| compound | symmetry | case | experimental value | theory | remark | result |
|---|---|---|---|---|---|---|
| CeIrSi3 | I4mm | on the lattice of LuIrSi3 | - | GGA-PBEsol | without LO-TO splitting | highest-frequency Γ mode without LO–TO splitting 435 cm^-1 |
| Sc<sub>2</sub>CaO<sub>4</sub> | P2<sub>1</sub>/m | - | Sc2CaO4 (Pnma): volume = 11.80 Å³/atom (diffraction) | r²SCAN | - | mean atomic volume 13.0 Å3/atom |
| AlZnCuAg | F-43m | - | - | GGA-PBEsol | - | bulk modulus K 124 GPa |
| PbTe2 | I4/mcm | +4.5% shear strain between [110] and [001] | - | GFN1-xTB (tight binding) | - | minimum optical phonon frequency ω<sub>min</sub> at the Γ point (imaginary modes negative) -54.90 cm^-1 |
| chalcopyrite GaCuTe<sub>2</sub> | - | uniaxial [110] strain of +1.5% | - | MACE-MPA-0+D3(BJ) (machine-learned potential) | - | mean atomic volume 27.3 Å3/atom |
| Ti<sub>2</sub>CSb | P6<sub>3</sub>/mmc | - | - | r²SCAN+SOC | - | mean atomic volume 14.9 Å3/atom |
| Cd<sub>3</sub>Sb<sub>2</sub>S<sub>4</sub>Te<sub>2</sub> | R-3m | - | - | HISS+SOC | - | calculated energy band gap 1.04 eV |
| Zn<sub>5</sub>MgTe<sub>6</sub> | Pmm2 | - | - | PET-OMAD-S+D3(BJ) (machine-learned potential) | - | Hill-averaged shear modulus G<sub>H</sub> 20.40 GPa; VRH Young's modulus 54.01 GPa; Voigt-Reuss-Hill Poisson ratio ν<sub>VRH</sub> 0.324; longitudinal wave speed c<sub>L</sub> in a polycrystal 3.751 km/s; isotropic aggregate V<sub>S</sub> 1.915 km/s; θ<sub>D</sub> from elastic constants 210.9 K |
| InCaN | P4/nmm | at the lattice parameters of SrInN | - | r²SCAN | - | calculated energy band gap 0.00 eV |
| Ga4Al4TeSe7 | P3m1 | - | - | HSE06+D3(BJ) | - | bulk modulus K 36 GPa |
| PtKO<sub>6</sub>I | P312 | (11-20) in-plane biaxial strain of +0.75% | - | r²SCAN0 | - | calculated energy band gap 4.86 eV |
| Xe | P63/mmc | at 4.5 GPa | Xe (solid, Fm-3m) at ambient pressure: refractive index = 1.485 (at 589 nm, 80 K) | HSE06+BSE | - | refractive index n at 589 nm with electron-hole interaction 1.903 |